With r2SCAN, we obtain for the titanium cobalt hydride TiCoH4 in P4/nmm a largest atomic moment of 1.21 μB, a magnetisation of 0.00 T, a size of the spin polarisation at Fermi level of 0.0 % and a lead of parallel spins over the best other order of -56 meV per magnetic atom.
Calculations on CaGa2Sb2O7 in R32 with r2SCAN+rVV10 yield a volume of 15.6 Å³/atom.
Calculations on CsLiBrCl in Cmcm with r2SCAN+rVV10 yield a formation energy of -2.08 eV/atom.
Calculations on the lithium mercury rhenium oxide LiHgReO4 in F-43m with r2SCAN yield a density of 4.94 g/cm³, an energy above competing phases of 59 meV/atom and a cohesive energy of 4.64 eV/atom.
Calculations on the lithium calcium phosphide LiCa2P in P6_3/mmc with PBE yield a volume of 26.2 Å³/atom.
With r2SCAN+U, we obtain for the gallium molybdenum oxide GaMoO3 in R-3 a theoretical least direct gap of 3.60 eV.
Calculations on MnSbF8 in C2 with r2SCAN+U yield a formation energy of -2.52 eV/atom.
With r2SCAN+rVV10, we obtain for CrSbPo in Pca2_1 a density of 8.22 g/cm³, an energy above competing phases of 23 meV/atom and a cohesive energy of 3.11 eV/atom.
Calculations on LaNiPt4 intermetallic in P-6m2 with r2SCAN yield a density of 15.17 g/cm³, an energy above competing phases of 22 meV/atom, a cohesive energy of 5.97 eV/atom and a states at Fermi level of 0.69 per eV per atom.
Calculations on Hf2Cu5In intermetallic in R-3m with r2SCAN yield a density of 10.97 g/cm³, an energy above competing phases of 39 meV/atom, a cohesive energy of 4.48 eV/atom and a states at Fermi level of 0.35 per eV per atom.
Calculations on the rubidium silver bismuth selenide RbAgBi2Se4 in R-3m with r2SCAN+rVV10 yield a volume of 27.9 Å³/atom.
With r2SCAN0, we obtain for the rubidium sodium thallium fluoride Rb2NaTlF6 in Fm-3m a magnetic moment of 0.00 μB/atom.
Calculations on NaCl-type SrO with HSE06 yield a magnetic moment of 0.00 μB/atom.
Calculations on B2 RbI with r2SCAN+rVV10 yield a theoretical least direct gap of 4.44 eV. Experiment gives RbI (rocksalt, Fm-3m) a band gap of 6.1 eV.
Calculations on Co2TeSe3 in P2_1 with r2SCAN yield a magnetic moment of 0.33 μB/atom.
With r2SCAN, we obtain for the vanadium manganese cobalt boride VMnCoB2 in Imm2 a magnetic moment of 0.37 μB/atom.